Computed values

LiNbS₂ in P-6m2, No. 187, -0.5% biaxial strain parallel to (0001) / SevenNet-0 (machine-learned potential) / energy relative to the unstrained cell 0.245 meV/atom / mean in-plane stress, positive in tension -0.495 GPa
WZ gallium arsenide / GGA-PBE / shear modulus (Hill average) 39.93 GPa / Young's modulus (Hill average) 98.17 GPa / elastic constant C11 119.6 GPa / elastic constant C12 37.56 GPa / elastic constant C13 22.88 GPa [expt.: GaAs (F-43m): shear modulus 46.6 GPa; GaAs (zincblende, F-43m): Young's modulus 120 GPa]
Br₅GeIRb₂Sn in Pmmm, No. 47 / PET-OMat-S (machine-learned potential) (remark: without LO-TO splitting) / highest zone-center phonon frequency 147 cm⁻¹
L12 FePt3 in Pm-3m / DFT-LDA (remark: not the ground state) / net magnetic moment 1.02 μB per atom [expt.: FePt3 (disordered, Fm-3m): saturation moment per atom 1 μB (disordered by plastic deformation, 24.9 at.% Fe)]
CGe₂Si in R3m, No. 160, pressure: 6 GPa / CHGNet 0.3.0 (machine-learned potential) / volume 14.7 Å³ per atom
Co₂PdSi₆ in P-3m1, No. 164, -4.5% biaxial strain parallel to (10-10) / DFT-LDA / lattice constant c 9.321 Å / density 5.639 g/cm³ / mean distance to the nearest neighbour 2.247 Å / shortest distance from Pd to its first shell of neighbours 2.386 Å / longest distance from Pd to its first shell of neighbours 2.492 Å / strain normal to the (10-10) plane 5.948 %
MgO₈W₂Zn in P2, No. 3, [001] axis strained by +1%, remaining dimensions unchanged / GGA-PBEsol (remark: doubtful) / hole mass (harmonic mean over directions) 2.342 m_e
zinc metagermanate ilmenite / HSE06@PBE / computed smallest direct gap 4.474 eV
Al3P2As in P3m1 / GFN1-xTB (tight binding) / bulk modulus 69 GPa
orthorhombic calcium titanate in Pnma, No. 62, [001] axis strained uniaxially by -1% / r2SCAN meta-GGA / computed smallest direct gap 2.905 eV [expt.: unstrained CaTiO3 (orthorhombic perovskite, Pnma): smallest direct gap 3.5 eV (Gamma-Gamma, approximate)]
C₂Si in P3m1, No. 156, -2.4% biaxial strain parallel to (0001) / CHGNet 0.3.0 (machine-learned potential) / lowest optical phonon at the zone centre (negative if imaginary) 182.7 cm⁻¹
Hf₄N₅Ru in I4/mmm, No. 139 / PET-MAD-S 1.6 (machine-learned potential) / shear modulus (Hill average) 61.47 GPa / Young's modulus (Hill average) 169.3 GPa / elastic constant C11 392.9 GPa / elastic constant C12 210.6 GPa / elastic constant C13 97.53 GPa / elastic constant C33 467.7 GPa
InGaAl2S6 in R3 / GGA-PBEsol / hole mass (harmonic mean over directions) 0.632 m_e
HfO₈Si₂Zr in I-4, No. 82 / GGA-PBEsol / computed band gap 4.25 eV
C₃Si₃Sn₂ in Cm, No. 8, [001] axis strained uniaxially by +1.5% / r2SCAN meta-GGA / lattice constant a 11.38 Å / lattice constant b 3.455 Å / lattice constant c 6.333 Å / density 4.807 g/cm³ / mean distance to the nearest neighbour 1.916 Å / shortest distance from C to its first shell of neighbours 1.538 Å
LiBC (lithium borocarbide) in P6₃/mmc, No. 194 / GGA-PBE / formation energy -0.43 eV per atom
HfO₈Si₂Sn in Immm, No. 71 / PBE+U / mean electron effective mass 0.31 electron masses
rhombohedral cadmium metastannate, [0001] axis strained by +3%, remaining dimensions unchanged / DFT-LDA / mean electron effective mass 0.17 electron masses
AgBiLi₂ in Fm-3m, No. 225 / DFT-LDA / volume 17.2 Å³ per atom [expt.: AgBiLi2 (F-43m): volume 19.10 Å³/atom (diffraction)]
Ge2O3H2 in R-3, +1.5% shear strain between [11-20] and [1-100] / PET-MAD-S 1.6+D3(BJ) (machine-learned potential) / energy relative to the unstrained cell 0.043 meV/atom / shear stress 0.080 GPa
NiPdPt₂Si₄ in Pm, No. 6, pressure: 8 GPa / GGA-PBE / lattice constant a 5.455 Å / lattice constant b 3.468 Å / lattice constant c 5.886 Å / density 9.955 g/cm³ / mean distance to the nearest neighbour 2.370 Å / shortest distance from Pt to its first shell of neighbours 2.357 Å
KGaSe2 in I-42d, +2.4% biaxial strain in the (001) plane / RPBE / energy relative to the unstrained cell 5.504 meV/atom / mean in-plane stress, positive in tension 0.961 GPa
ZrWS2 in Pmm2, -3% uniaxial strain along [010] / PW91 / computed band gap 0.00 eV
LiMn₃Ni₂O₈ in Imm2, No. 44 / PBE+U / volume 10.6 Å³ per atom
HfO₈V₂Zr in P422, No. 89 / PET-OMat-S (machine-learned potential) (remark: without LO-TO splitting) / highest zone-center phonon frequency 727 cm⁻¹
wurtz-stannite CdLi₂S₄Sn / GGA-PBEsol / mean electron effective mass 0.26 electron masses
GeO₈Si₃ in Cmmm, No. 65, -1.5% biaxial strain parallel to (010) / rigid-ion Morse (force field) / energy relative to the unstrained cell 8.517 meV/atom / mean in-plane stress, positive in tension -10.86 GPa
AlGa₂InO₆ in R3, No. 146, -1.5% biaxial strain parallel to (0001) / PBE0@PBE / computed smallest direct gap 4.989 eV
Au₂CoCuPd₂ in Pm, No. 6, +2% biaxial strain in (001), no Poisson relaxation / GGA-PBE / net magnetic moment 0.38 μB per atom
AuF₄Sb in Cmmm, No. 65 / r2SCAN+D3(BJ) / formation energy -1.56 eV per atom
BrINbO, 2D form / LAK / ionization potential 5.84 eV
AsIn₂P in R-3m, No. 166 / PW91 / volume 23.0 Å³ per atom